First-principles data

BaS3Ti in P4mm, #99 | GGA-PBEsol | calculated energy band gap: 0.00 eV; vs lab value: BaS3Ti (hexagonal room-temperature phase, P63cm): band gap 0.3 eV (300 K, scanning tunnelling spectroscopy)